When B2 ZrRu (#221) is calculated with DFT (PBE) (remark: without LO-TO splitting), the highest phonon wavenumber at q = 0 (without LO–TO splitting) is 182 1/cm.
We ran PET-MAD-S 1.6 (machine-learned potential) on In3Ga5Sb8 (#156) (remark: without LO-TO splitting) and found that its highest phonon wavenumber at q = 0 (without LO–TO splitting) is 218 1/cm.
We ran DFT (PBE) on RuSi (#198) (lattice parameters set to FeSi values) (remark: without LO-TO splitting) and found that its highest phonon wavenumber at q = 0 (without LO–TO splitting) is 546 1/cm.
When RuFeTe4 (#10) (uniaxial strain ε = -1% along [010]) is calculated with DFT (LDA) (remark: without LO-TO splitting), the highest phonon wavenumber at q = 0 (without LO–TO splitting) is 279 1/cm.
When rock-salt ScBi (Fm-3m) is calculated with DFT (LDA) (remark: without LO-TO splitting), the highest phonon wavenumber at q = 0 (without LO–TO splitting) is 203 1/cm.
When BaAl2 (#227) is calculated with DFT (PBEsol) (remark: without LO-TO splitting), the highest phonon wavenumber at q = 0 (without LO–TO splitting) is 270 1/cm.
When AlGaO3 (#155) is calculated with DFT (PBE) (remark: without LO-TO splitting), the highest phonon wavenumber at q = 0 (without LO–TO splitting) is 681 1/cm.
We ran PET-MAD-S 1.6 (machine-learned potential) on Ga7P6As (#8) (remark: without LO-TO splitting) and found that its highest phonon wavenumber at q = 0 (without LO–TO splitting) is 371 1/cm.
We ran DFT (PBE) on TlO4Cl (#216) (remark: without LO-TO splitting) and found that its highest phonon wavenumber at q = 0 (without LO–TO splitting) is 994 1/cm.
Measurements on unstrained C (hexagonal graphite, P63/mmc) find a highest zone-centre phonon of 1588 cm⁻¹ (infrared spectroscopy). When graphite (C) (P63/mmc) (+2.25% shear strain between [1-100] and [11-20]) is calculated with r²SCAN+rVV10 (remark: without LO-TO splitting), the highest phonon wavenumber at q = 0 (without LO–TO splitting) is 1617 1/cm.
When Ga5InAs6 (P3m1) is calculated with PET-OMat-S (machine-learned potential) (remark: without LO-TO splitting), the highest phonon wavenumber at q = 0 (without LO–TO splitting) is 258 1/cm.
When LaGdCuO4 (I4mm) is calculated with MACE-MPA-0 (machine-learned potential) (remark: without LO-TO splitting), the highest phonon wavenumber at q = 0 (without LO–TO splitting) is 483 1/cm.
We ran DFT (PBEsol) on In4P2AsSb (#115) (at a pressure of 4 GPa) (remark: without LO-TO splitting) and found that its highest phonon wavenumber at q = 0 (without LO–TO splitting) is 323 1/cm.
When MnWSn (#194) is calculated with SevenNet-0 (machine-learned potential) (remark: without LO-TO splitting), the highest phonon wavenumber at q = 0 (without LO–TO splitting) is 241 1/cm.
In experiments on GaAs (F-43m), the highest zone-centre phonon is 268.2 cm⁻¹ (far-infrared ellipsometry). When zinc-blende GaAs (F-43m) is calculated with DFT (LDA) (remark: without LO-TO splitting), the highest phonon wavenumber at q = 0 (without LO–TO splitting) is 269 1/cm.
We ran DFT (PBEsol) on PbCdSnH2 (#156) (remark: without LO-TO splitting) and found that its highest phonon wavenumber at q = 0 (without LO–TO splitting) is 1391 1/cm.
When PbTe2O5 (#14) is calculated with MACE-MPA-0 (machine-learned potential) (remark: without LO-TO splitting), the highest phonon wavenumber at q = 0 (without LO–TO splitting) is 760 1/cm.
When W3Mo5 (P2/m) is calculated with PET-MAD-S 1.6 (machine-learned potential) (remark: without LO-TO splitting), the highest phonon wavenumber at q = 0 (without LO–TO splitting) is 225 1/cm.
We ran PET-OMat-S (machine-learned potential) on Ta3VO10 (#6) (remark: without LO-TO splitting) and found that its highest phonon wavenumber at q = 0 (without LO–TO splitting) is 910 1/cm.
When PdCo3 (#65) is calculated with DFT (PBEsol) (remark: without LO-TO splitting), the highest phonon wavenumber at q = 0 (without LO–TO splitting) is 289 1/cm.
When sinoite (Si2N2O) (ε_biax = +2.4% in the (010) plane) is calculated with DFT (PBEsol) (remark: without LO-TO splitting), the highest phonon wavenumber at q = 0 (without LO–TO splitting) is 1017 1/cm.
When Ga2AlAs3 (#156) (uniaxial strain ε = +2% along [11-20]) is calculated with GFN1-xTB (tight binding) (remark: without LO-TO splitting), the highest phonon wavenumber at q = 0 (without LO–TO splitting) is 326 1/cm.
When TaTiO4 (#113) is calculated with PET-OMat-S (machine-learned potential) (remark: without LO-TO splitting), the highest phonon wavenumber at q = 0 (without LO–TO splitting) is 727 1/cm.
We ran PET-OMat-S (machine-learned potential) on Ge2Sc2STe4 (Cm) (remark: without LO-TO splitting) and found that its highest phonon wavenumber at q = 0 (without LO–TO splitting) is 231 1/cm.